CuPt-ordered InGaAs2 in R3m by LAK => computed smallest direct gap 0.246 eV [measured: Ga0.5In0.5As (alloy, F-43m): band gap 0.72 eV (polycrystal, 300 K, direct, n = 5e16 to 2.5e18 cm-3, photoconductivity)]
ZnSnS2 in P-6m2, under 0.5 GPa by optB88-vdW (remark: doubtful: the gap is so narrow that the bands may be crossed or inverted) => computed smallest direct gap 0.328 eV
Sn3TiS8 in R-3m by DFT-PBE => computed smallest direct gap 0.561 eV
anatase (TiO2) by GFN1-xTB (tight binding) => computed smallest direct gap 1.776 eV [measured: smallest direct gap 3.5 eV (anatase)]
Sr2ZrHfO6 in Amm2, started as Amm2 by HSE06@PBE => computed smallest direct gap 5.802 eV
AlInZn2O5 in P63/mmc by WC => computed smallest direct gap 1.705 eV
Ga2ZnS4 in Fd-3m by DFT-PBEsol => computed smallest direct gap 1.504 eV
t-HfO2, +2.25% (001) biaxial strain by HSE06@PBE => computed smallest direct gap 6.221 eV [measured: unstrained HfO2 (monoclinic, P21/c): smallest direct gap 5.61 eV (powder, 300 K, diffuse reflectance)]